Compound  Space group  System  Method  Volume [Å³ per atom]  lab value
Al4NSb3  I-42m  -  r2SCAN  22.9  -
SiGe5N8  Cc  -  PBEsol  12.1  -
La4PAsSb2  P2/m  -1% uniaxial strain along [001]  r2SCAN  31.8  -
Cs1 F4 K1 O2 W1  Cm, no. 8  -  optB88-vdW  17.5  -
Au1 O2 Rb1  C2/m, no. 12  -  HSE06  18.8  Au1 O2 Rb1 (Cmcm): volume = 20.89 Å³/atom (diffraction)
Al1 Sb1  F-43m, no. 216  -2.4% biaxial strain parallel to (001)  HSE06  28.6  unstrained Al1 Sb1 (F-43m): volume = 28.86 Å³/atom (diffraction)
Ga2 S2 Te1  I4_1md, no. 109  +0.75% biaxial strain parallel to (110)  MACE-MPA-0 (machine-learned potential)  27.6  -
arsenopyrite FeAsS  -  under 4.5 GPa  r2SCAN  13.8  FeAsS (P21/c) at ambient pressure: volume = 14.62 Å³/atom (diffraction)
Ag1 Al2 Cu3 Ni1  Cm, no. 8  -  r2SCAN+rVV10  12.7  -
HfNbAg  P4/nmm  -  MACE-MPA-0 (machine-learned potential)  19.1  -
Br1 Ga1 I2  P-1, no. 2  under 2 GPa  r2SCAN+D3(BJ)  33.6  -
Dion–Jacobson layered perovskite CsSr2Nb3O10  -  -  SevenNet-l3i5 (machine-learned potential)  15.7  volume = 14.71 Å³/atom (diffraction)